Computed values

Crystal; Symmetry; System; Theory; Formation energy [eV/atom]; measured
In2CrO3; P-3; -; r²SCAN+U; -1.74; -
Co5AlSi2; Immm; -; DFT (PBEsol); -0.46; -
LiMg7Fe8Ge8; P4mm; -; r2SCAN meta-GGA; -0.16; -
CrB2; R-3m; -; r2SCAN meta-GGA; -0.32; CrB2 (P6/mmm): formation enthalpy -119.4 kJ/mol (298 K, solute-solvent drop calorimetry)
Mn2SBr2; Cmcm; -; r²SCAN+rVV10; -1.08; -
ZnGa2ZrN4; Pmn21; no spin; r2SCAN meta-GGA; -0.82; -
MoGe3P5; P63/mmc; -; r2SCAN meta-GGA; -0.16; -
Mn2CoB4; Pmmm; -; r2SCAN meta-GGA; -0.30; -
RuPd3P5; P1; -; r²SCAN+rVV10; -0.30; -
Sc2SbTe5; C2/m; -; r²SCAN+rVV10; -0.90; -
Y3Sc4Zr3Rh6B14; P6/mmm; -; r2SCAN meta-GGA; -0.89; -
WZ AlAs; -; -; r²SCAN+rVV10; -0.60; AlAs (F-43m): formation enthalpy -27.8 kcal/mol (298 K)
Sr4CoFeN4; Pnma; -; r2SCAN meta-GGA; -0.69; -
Sc2Ge2Te5; C2/m; -; r²SCAN+rVV10; -0.78; -
YCu2Si; Pnma; -; r2SCAN meta-GGA; -0.45; -
RaBa4CaIn4NOF25; Pm; -; r2SCAN meta-GGA; -3.26; -